Calculated properties

crystal & space group & system & method & remark & EA [eV] & measured \\
\hline
Sb₄S₃Se₃ & - & 2D slab & HSE06 & - & 4.23 & - \\
CsScF₄(100) surface & I4̄m2 & 4.1 Å film & PBEsol & - & 1.68 & - \\
Cd2Zn2S3Te & P3m1 & (11-20) surface, 8.1 Å film & r2SCAN & - & 3.65 & - \\
WMoS₂Se₂ & Pm & 2D slab, 2 layers & rev-vdW-DF2 & doubtful & 3.79 & - \\
α-quartz GeO2 & P3221 & (0001) surface, 7.6 Å film & PBEsol & - & 5.56 & - \\
hübnerite (MnWO₄) & - & (001)-oriented surface, 7.5 Å film & PBE+U & - & 4.30 & - \\
GaAs & - & slab model of the (101̄0) surface, about 10 Å thick & r2SCAN & - & 3.77 & - \\
wurtzite BeO & P63mc & (10-10) surface, 4.7 Å film & LDA & - & 1.71 & BeO (P63mc): electron affinity = 1.5 eV \\
Ga₂AlAsSb₂(010) surface & Imm2 & 8.5 Å film & LAK & - & 3.86 & - \\
Ga2O3 & - & (0001) film, about 9 Å thick, with In for the outermost Ga & PBE & - & 3.64 & - \\
PbCdSSe & R3m & (11-20) surface, 10.6 Å film & PBE & - & 3.58 & - \\
2H-AlP(101̄0) surface & - & 10.0 Å film & PBEsol & - & 3.97 & - \\
MgZnO₂(101̄0) surface & R3̄m & 4.4 Å film & PBE & - & 3.28 & - \\
Ta₂O₅(010) surface & Cmmm & 19.5 Å film & PBEsol & - & 4.72 & Ta2O5 (phase not stated): electron affinity = 3.3 eV \\
HfO2 & Pbca & (001) surface, 15.1 Å film & PBEsol & - & 3.85 & HfO2 (phase not stated): electron affinity = 2.5 eV \\
In₂NP & - & slab model of the (100) surface, about 8 Å thick (on the ordered crystal's own axes) & LDA & - & 4.74 & - \\
Y2Bi2Se3Te3 & Cm & sheet, 2 layers & PBE+D3(BJ) & doubtful & 3.66 & - \\
InGaAlAs₃(112̄0) surface & P3m1 & 8.3 Å film & r²SCAN+D3(BJ) & - & 3.87 & - \\
alpha-GeSe & - & 2D slab, 3 layers & PBE0@PBE & - & 3.10 & GeSe (Pnma): electron affinity = 4.27 eV (ionisation energy less the band gap) \\
Ga₃Sb₂P(010) surface & Imm2 & 6.2 Å film & PBE+D3(BJ) & - & 4.68 & - \\
InTe & - & 2D slab & PBE & - & 3.93 & - \\
SiSn(100) surface & Pmm2 & 6.4 Å film, hydrogen-capped & HSE06 & - & 3.07 & - \\
Ti2N2ClBr & R3m & sheet, 2 layers & LDA & doubtful & 5.16 & - \\
SnSO₄ & - & 2D slab & PBEsol & - & 3.65 & - \\